HSE06 gives Cs2ZrSe3 [Cmcm] a theoretical VBM–CBM gap of 2.21 eV.

r2SCAN gives Au4Si [I-42m] a theoretical VBM–CBM gap of 0.00 eV.

DD-r2SCANH with spin-orbit coupling gives ZnCN$_{2}$ [I$\bar{4}$2d, tetragonal] a theoretical VBM–CBM gap of 6.08 eV. As measured, it has a band gap of 4.32 eV (indirect gap).

HSE06 predicts that Gd$_{6}$WO$_{12}$ [R$\bar{3}$, rhombohedral] has a theoretical VBM–CBM gap of 4.39 eV.